Computed values

Crystal	Space group	System	Theory	Remark	Result	expt.
TiInN$_2$	C2/m	-	DFT-PBEsol	-	electronic density of states near the Fermi level (within about 0.2 eV) 0.414 states/eV per atom	-
SnGeO$_4$	Cmmm	-2% biaxial strain in the (001) plane	DFT (LDA)	-	volume 10.1 Å3/atom	-
Rb2LaV2O7	P-1	-	PBE+U	-	volume 14.4 Å3/atom	-
SiC$_7$	P$\bar{4}$3m	-	DFT-PBE	-	lowest optical phonon frequency at Γ (imaginary shown as negative) 526.8 cm-1	-
aluminum nitride (AlN)	Fm$\bar{3}$m	-2% biaxial strain in the (111) plane	DFT-PBEsol	-	calculated direct gap E$_g$,dir 6.043 eV	AlN (F-43m): smallest direct gap = 5.93 eV (film, spectroscopic ellipsometry)
InGa$_3$O$_6$	Cm	at 9 GPa	PBE+D3(BJ)	doubtful	hole eff. mass (directional harmonic avg.) 0.898 m_0	-
ScPb$_2$BiO$_6$	Pmm2	-	DFT-r2SCAN	doubtful: the gap is so narrow that the bands may be inverted	CBM effective mass 0.56 m_0	-
Cu$_2$CdO$_4$	I4$_1$/amd	-	DFT (LDA)	-	hole eff. mass (directional harmonic avg.) 1.611 m_0	-
Mn2STe	P-6m2	-	r2SCAN+rVV10	-	calculated direct gap E$_g$,dir 0.989 eV	-
SbVTe$_4$	-	sheet, +3% uniaxial strain in its plane, at right angles to a shortest lattice vector	DFT-PBEsol	-	electron work function 5.03 eV	-
In6NBr3	Fm-3m	-	DFT-PBEsol	-	calculated density 4.995 g/cm³; mean NN distance 2.742 Å; a-axis lattice constant 10.78 Å; average distance from the In site to the atoms in its nearest-neighbour shell 2.397 Å	-
MoVSeTe$_3$	P3m1	-	DFT (LDA)	-	net spin moment 0.11 Bohr magnetons per atom	-
W$_2$S$_3$Se	Cm	+2% biaxial strain in the (100) plane, other dimensions held	PET-OMAD-S+D3(BJ) (machine-learned potential)	-	strain energy per atom 13.08 meV per atom; average in-plane stress (tensile positive) 5.910 GPa	-
NiZnInSb	P3m1	+1% biaxial strain in the (0001) plane	DFT-PBE	-	volume 20.1 Å3/atom	-
CrNbF$_6$	I4/mmm	+1.5% biaxial strain in the (001) plane	DFT-PBE	-	net spin moment 0.38 Bohr magnetons per atom	-
rutile germania	-	-	DFT-PBE	-	volume 9.8 Å3/atom	volume = 9.26 Å³/atom (diffraction)
selenium (Se)	Pmma	+1.2% biaxial strain in the (100) plane	r2SCAN+D4	doubtful	average v$_F$ 12.03 10⁵ m/s	-
beta-silicon nitride	-	-	DFT-PBEsol	-	a-axis lattice constant 7.625 Å; c-axis lattice parameter 2.910 Å; calculated density 3.179 g/cm³; mean NN distance 1.736 Å	a = 7.586, c = 2.902 Å (β), density = 3.1 g/cm³ (β, ceramic, hot-pressed)
cubic silver(I) oxide	-	-	DFT-PBEsol	without LO-TO splitting	highest phonon wavenumber at q = 0 (without LO–TO splitting) 564 cm-1	highest zone-centre phonon = 540 cm⁻¹ (powder, 300 K, far-infrared absorption)
Ga2AlSbAs2	P3m1	-3% uniaxial strain along [11-20]	DFT-PBE	-	strain energy per atom 6.260 meV per atom; tension-positive uniaxial stress -2.736 GPa	-
LiZnB$_2$	P$\bar{6}$m2	-	DFT-PBEsol	-	calculated energy gap 0.00 eV	-
TiWRu$_2$	P4/mmm	-	AM05	-	volume 14.2 Å3/atom	-
Cs$_2$RbCl$_3$	I4/mmm	-	DFT-PBE	-	calculated energy gap 4.79 eV	-
In2Ga3AlAs6	P3m1	-	SevenNet-0 (machine-learned potential)	-	compression modulus 50 GPa	-
fluorite calcium fluoride	-	-	GW (G0W0 from PBE)	-	calculated energy gap 10.93 eV	band gap = 12.0 eV (approximate value)
ZrFe$_6$Ge$_6$	P6/mmm	+3% shear strain between [1-100] and [11-20]	SevenNet-0 (machine-learned potential)	-	strain energy per atom 1.303 meV per atom; tangential stress 1.014 GPa	-
Fe3NiB2	Cmcm	+1% biaxial strain in the (001) plane	DFT (LDA)	-	calculated energy gap 0.00 eV	-
Au$_4$Ag$_5$Sb$_3$	P3m1	-	PET-OMat-S (machine-learned potential)	without LO-TO splitting	highest phonon wavenumber at q = 0 (without LO–TO splitting) 123 cm-1	-
SnSSe	-	sheet	DFT-r2SCAN	doubtful	electron affinity χ 5.03 eV	-
scandium tantalate (ScTaO$_4$)	P2$_1$	+1% uniaxial strain along [100], other dimensions held	DFT-PBE	doubtful	CBM effective mass 2.75 m_0	-
LiCuS	P6$_3$/mmc	+2% biaxial strain in the (0001) plane	DFT-PBE	-	calculated direct gap E$_g$,dir 0.649 eV	-
Hg$_2$MgZn$_3$Se$_6$	P1	P1 order with 43% unlike pairs	DFT-PBE	-	formation energy from the elements -0.65 eV atom⁻¹	-